DFT results

MACE-MPA-0 (machine-learned potential) predicts that SrTiO₃ (strontium titanium oxide) (space group P4mm, #99) (+0.8% biaxial strain in the (001) plane) has a ΔE vs. the undeformed cell of 1.517 meV atom⁻¹ and a mean in-plane stress σ∥ (positive = tensile) of 2.503 GPa.
As measured, Ag (Fm-3m) has a volume of 17.06 Å³/atom (diffraction). LDA predicts that face-centered cubic Ag has a V/N of 16.3 A^3/atom.
GGA-PBEsol gives ordered Mg₀.₂₅Cd₀.₅Hg₀.₂₅Te (space group Cm, #8) a calculated density of 5.843 g/cm3, a ⟨dNN⟩ of 2.800 Å, a unit cell dimension a of 15.22 Å, a lattice constant b of 4.598 Å, a c-axis length of 7.922 Å and an angle between the a and c axes of the conventional cell of 100.1 deg.
LDA predicts that TiVO₄ (titanium vanadium oxide) (space group Pmn2₁, #31) (+6.75% shear strain between [001] and [100]) has a largest on-site spin moment of 0.812 Bohr magnetons.
In the lab, MgZnO2 (alloy, P63mc) shows a band gap of 4.5 eV (film). vdW-DF-cx gives MgZnO2 (space group P4/mmm) (-0.8% uniaxial strain along [110]) a calculated lowest direct band-gap energy E_dir of 2.771 eV.
GGA-PBE gives Sr₂MnReSb₄ (strontium manganese rhenium antimonide) (space group I4̄m2, #119) an E_f of -0.32 eV/atom.
LDA gives TiGeC₂ (space group P6₃mc, #186) a calculated VBM–CBM gap of 1.13 eV.
r²SCAN gives Mg₃Zr₂O₇ (magnesium zirconium oxide) (space group Cmc2₁, #36) an effective mass of electrons of 2.71 m₀.
GGA-PBEsol predicts that NbGeO₄ (space group P2/c, #13) has an E_f of -2.20 eV/atom.
LDA predicts that ZrSeTe (space group P-6m2) has a density of states within about 0.2 eV of the Fermi energy of 0.438 states/eV per atom.
GGA-PBE gives KCo2Hg9 (space group P6/mmm) (-2% uniaxial strain along [1-100]) a mean strain normal to the load axis of 0.904 %.
MACE-MPA-0 (machine-learned potential) gives YScInN3 (space group I4mm) a compression modulus of 145 GPa.
SCAN predicts that CdMnSSe (space group Cm, #8) (-1.5% biaxial strain in the (001) plane) has a net magnetization of 1.25 μB per atom.
PET-OMAD-S (machine-learned potential) predicts that ordered Zr₀.₅Ti₀.₅N (space group P3m1, #156) has a V/N of 10.5 A^3/atom.
GGA-PBE predicts that K₂BiNbO₆ (potassium bismuth niobium oxide) (space group P4/mmm, #123) (remark: doubtful) has a density of states within about 0.2 eV of the Fermi energy of 0.158 states/eV per atom.
GGA-PBE gives ordered Rb₀.₅Na₀.₅HO (space group Pm, #6) (+2% biaxial strain in the (001) plane) a strain along the (001) plane normal of -0.953 %.